Calculated properties

Calculations on tetragonal Co$_{2}$PdPt$_{5}$ (I4/mmm, No. 139) with PBEsol yield a volume per atom of 14.0 Å³/atom.
With HSE06, we obtain for tetragonal Mg$_{4}$NaSb$_{3}$ (P4/mmm, No. 123) (P = 2 GPa) a volume per atom of 27.5 Å³/atom.
Calculations on monoclinic Cu$_{2}$MgOSiTe$_{3}$ (Cm, No. 8) with PBEsol yield a volume per atom of 21.8 Å³/atom.
Calculations on tetragonal AsInNi (P4/nmm, No. 129) with GAM yield a volume per atom of 18.4 Å³/atom.
In experiments on unstrained IrW (Pmma), the volume is 14.78 Å³/atom (diffraction). With r²SCAN+SOC, we obtain for B19 IrW (-0.8% (001) biaxial strain) a volume per atom of 14.7 Å³/atom.
With r²SCAN, we obtain for cubic Ba$_{2}$MgO$_{6}$Se (Fm$\bar{3}$m, No. 225) a volume per atom of 12.6 Å³/atom.
Calculations on trigonal AlGeSb (P$\bar{3}$m1, No. 164) with PBEsol yield a volume per atom of 27.5 Å³/atom.
With r²SCAN, we obtain for monoclinic Ge$_{4}$S$_{2}$SeTe (C2/m, No. 12) a volume per atom of 22.0 Å³/atom.